Calculated properties

According to DFT (PBEsol), CoAgAl₂(110) [P4/mmm] (6.0 Å slab) has a net magnetic moment of 0.11 μB per atom.

According to PBE+D3, In₄Ga₄Sb₃AsBi₄ [R3m] has a density of states within about 0.4 eV of the Fermi level of 0.134 states/eV per atom.

At the DFT (PBEsol) level, In₂Al₃As₅ [Cm] shows a calculated widest gap near the Fermi level of 0.523 eV and a calculated gap between filled and empty levels of 0.523 eV.

At the DFT-LDA level, NaLiSe(110) [F4̄3m] (18.4 Å slab) (remark: doubtful: it includes the strain energy of another functional's geometry) shows a surface energy of 0.52 J/m².

According to DFT (r2SCAN), In₃AlGaN₂As₃(010) [Cm] (3.9 Å slab) has a calculated band gap of 2.08 eV.

At the SevenNet-0 (machine-learned potential) level, neutral hydrogen at an interstitial site in ThGeSe [I4/mmm] (30-atom cell, μi = μi(pure element)) shows a formation energy of -0.02 eV.

At the PBEsol+D3(BJ) level, AlIn₂Ga₃As₆(101̄0) [P31m] (6.1 Å slab) shows an electron affinity of 4.44 eV.

At the PBEsol+D3(BJ) level, the (010) surface of Pb3GeSn2 [Imm2] (20.9 Å film) shows a density of states within about 0.2 eV of the Fermi level of 0.263 states/eV per atom.

According to DFT (PBEsol), a neutral Si-on-Sn antisite in Mg2SnSiAs4 [C2] (under -3% of biaxial strain in the (110) plane, 32-atom cell) has a mean outward shift of the defect site's first shell of neighbours of -0.225 Å and a largest shift of a host atom of 0.245 Å.

According to DFT-LDA, a neutral silicon-site vacancy (next to 3 C) in CSi₃ [P3m1] (carbon-rich, 36 atoms/cell) (remark: doubtful: it includes the strain energy of another functional's geometry) has a formation energy of -0.12 eV.

According to DFT (PBE), nickel(111) (16.2 Å slab) has a calculated band gap of 0.00 eV. In experiments on bulk Ni (Fm-3m), the band gap is 0 eV (a metal, no gap).

At the r²SCAN+rVV10 level, the (110) surface of BeNi [Pm-3m] (7.3 Å film) shows a work function of 5.24 eV.

According to DFT (r2SCAN), a substitutional oxygen impurity at the nitrogen site in vanadium nitride [P6₃/mmc] (O doping level: 5.56%) has a lattice constant a of 2.756 Å, a lattice constant c of 5.176 Å, a mean distance from the doped site to its 6 nearest neighbours of 2.089 Å and a change in volume per atom of 0.190 %.

According to DFT (PBEsol), B31 nickel monosilicide(100) (7.7 Å slab) has a work function of 4.88 eV. Experiment gives NiSi (Pnma) a work function of 4.82 eV.

According to DFT (PBE), a (100) surface slab of PdPtS₂ (~9 Å thick ({101} of the parent tetragonal lattice), outermost S replaced by Te) has a mean distance to the nearest neighbour of 2.366 Å, a height between the outermost atoms of 8.683 Å and a distance from a replaced site to the nearest atom of the rest of the film of 2.574 Å.

At the PBE+D4 level, an ultrathin sheet of In₂TeSe [R3m] (3L) (remark: doubtful) shows an electron affinity of 4.27 eV.

According to PBE+D3, InGaSb₂(112̄0) [P3m1] (8.9 Å slab) (remark: doubtful: it includes the strain energy of another functional's geometry) has a surface energy of 0.45 J/m².

At the DFT (PBE) level, hcp aluminum [P6₃/mmc] shows a density of states within about 0.2 eV of the Fermi level of 0.409 states/eV per atom and a mean Fermi velocity of 15.05 10⁵ m/s.

At the HSE06@PBE level, Ga₂Al₂PN₃(110) [Fmm2] (7.2 Å slab) shows an electron affinity of 3.68 eV.

According to DFT (r2SCAN), V substituting for Ti in BaSrTi2O6 [I4mm] (1 in 6) (remark: doubtful: the cell isn't fully relaxed) has a net spin moment of the cell of 1 μB and a largest spin moment on one atom of 0.886 μB.

At the DFT (PBEsol) level, the (110) surface of B2 ScCd [Pm-3m] (14.8 Å film) shows a mean distance to the nearest neighbour of 3.004 Å, a distance between the film's outermost nuclei of 12.30 Å and a shortest distance between two atoms of 2.987 Å.

According to DFT-LDA, the (001) surface of C11b NbSi2 [I4/mmm] (12.2 Å film) has a density of states within about 0.2 eV of the Fermi level of 0.359 states/eV per atom.

At the PBE0 level, Al₅P₄As [I4̄m2] shows a calculated widest gap near the Fermi level of 2.847 eV and a calculated gap between filled and empty levels of 2.847 eV.

At the DFT (r2SCAN) level, a substitutional indium impurity at the zirconium site in cubic manganese hexafluorozirconate [Fm3̄m] (substitution level 1/4) shows a net spin moment of the cell of 19 μB and a largest spin moment on one atom of 4.591 μB.

At the DFT (r2SCAN) level, β-sodium disulfide(112̄0) (6.7 Å slab) shows an electron affinity of 2.62 eV.

According to DFT (PBE), SnSiO₄(100) [Pmn2₁] (9.0 Å slab) has an ionization potential of 6.33 eV.

According to DFT-LDA, a (110) surface slab of tin dioxide (thickness ≈ 7 Å, Zr substituted for the outermost Sn) has an ionization potential of 5.95 eV.

According to DFT (PBE), the (100) surface of GaAlN2 [Pmn21] (9.5 Å film) has an ionization potential of 5.85 eV.

At the DFT (PBEsol) level, Ca₄Hf₃ZrS₁₂ [Pm] shows a volume of 20.8 Å³ per atom.

According to DFT (PBE), C substituting for N in ScGaN2 [R-3m] (1 in 14) has a lattice constant a of 3.156 Å, a lattice constant c of 14.95 Å, a mean distance from the doped site to its 6 nearest neighbours of 2.210 Å and a change in volume per atom of 0.909 %.

At the SCAN level, neutral copper at an interstitial site in tungsten dioxide [P6₃/mmc] (oxygen-rich, 24 atoms/cell) (remark: doubtful: it includes the strain energy of another functional's geometry) shows a formation energy of 2.82 eV.

According to DFT (PBEsol), a neutral phosphorus-site vacancy (site 2 of 2) in Al₆P₃As₂Sb [C2] (36-atom cell, μi = μi(pure element)) has a formation energy of 3.69 eV.